DFT results

[PBEsol] baddeleyite-type TaNO, (001) surface plane, 5.2 Å thick: ionisation energy = 6.48 eV
[PBE+D3(BJ)] TlGaPAs (R3m), (11-20) surface, 4.1 Å film (remark: doubtful: it includes the strain energy of another functional's geometry): surface energy per unit area = 0.57 J m⁻²
[LDA] WP (No. 187), (112̄0) surface plane, 11.2 Å thick (remark: doubtful: it includes the strain energy of another functional's geometry): surface energy per unit area = 2.77 J m⁻²
[rigid-ion Morse (force field)] GeSiO₄ (No. 65), (100) surface plane, 15.2 Å thick: surface energy per unit area = 2.00 J m⁻²
[r2SCAN+rVV10] MgSiAsP (I212121): bulk modulus B_0 = 73 GPa
[HSE06] MgZnO₂ (No. 12): calculated smallest valence-to-conduction band gap at the same k-point = 4.304 eV; vs experiment: MgZnO2 (alloy, P63mc): band gap 4.5 eV (film)
[LDA] Bi₃SbSe₂Te₄ (No. 8), 2D sheet, 2L (remark: doubtful): conduction band minimum below the vacuum level = 5.33 eV
[LDA] MgCdZn2O4 (P3m1) (remark: doubtful): static dielectric constant = 9.6
[PBEsol] PtSeS (No. 14): volume = 21.6 Å3/atom
[PBEsol] WCoMo₂ (No. 12): volume = 14.3 Å3/atom
[MACE-MPA-0 (machine-learned potential)] InSn3 (I4/mmm) (remark: doubtful: it relaxed to a cell whose proportions differ from the given one's by over 8%): ΔE_f = 0.03 eV per atom
[PBEsol] TiZr₂SiO₈ (No. 12) (remark: doubtful: it includes the strain energy of another functional's geometry): ΔE_f = -3.08 eV per atom
[WC] TiSnS4 (P2/m), sheet, 2 layers (remark: doubtful): electronic DOS in a window of about ±0.2 eV centered on the Fermi energy = 0.151 states/eV per atom
[PET-MAD-S 1.6 (machine-learned potential)] SnPtSSe3 (P3m1), As substituting for Se (site 1 of 3), 1 in 12 (remark: doubtful: it includes the strain energy of another functional's geometry): substitution energy = 0.73 eV
[PBEsol] GeSiCSn (P3m1), (11-20) surface, 3.7 Å film: ionisation energy = 4.82 eV
[RPBE] wurtzite BP, (112̄0) surface plane, 9.5 Å thick: ionisation energy = 5.51 eV
[PET-OMat-S (machine-learned potential)] HfNb₃N₄ (No. 44), (100) surface plane, 4.5 Å thick: surface energy per unit area = 2.14 J m⁻²
[PBEsol] vacancy-ordered double perovskite Rb2WCl6 (Fm-3m), (111) surface, 17.0 Å film: electronic DOS in a window of about ±0.2 eV centered on the Fermi energy = 1.195 states/eV per atom
[r2SCAN] PtCuAl₄ (No. 97): calculated VBM–CBM gap = 0.00 eV
[PBE] α-ZrSi, (001) surface plane, 10.6 Å thick: electronic DOS in a window of about ±0.2 eV centered on the Fermi energy = 0.688 states/eV per atom
[PBEsol] V₂H (No. 141), Cᵢ⁰ center, calculated in a cell of 24 atoms: electronic DOS in a window of about ±0.4 eV centered on the Fermi energy = 0.575 states/eV per atom
[PBE] TiPtSi₂ (No. 31), (100) surface plane, 4.0 Å thick: surface energy per unit area = 1.11 J m⁻²
[PET-MAD-S 1.6 (machine-learned potential)] CaHgF4 (Cmmm), (010) surface, 11.1 Å film: surface energy per unit area = 0.49 J m⁻²
[r2SCAN] Fe₃Sn (No. 194), (0001) surface plane, 6.4 Å thick (remark: doubtful: it includes the strain energy of another functional's geometry): surface energy per unit area = 1.46 J m⁻²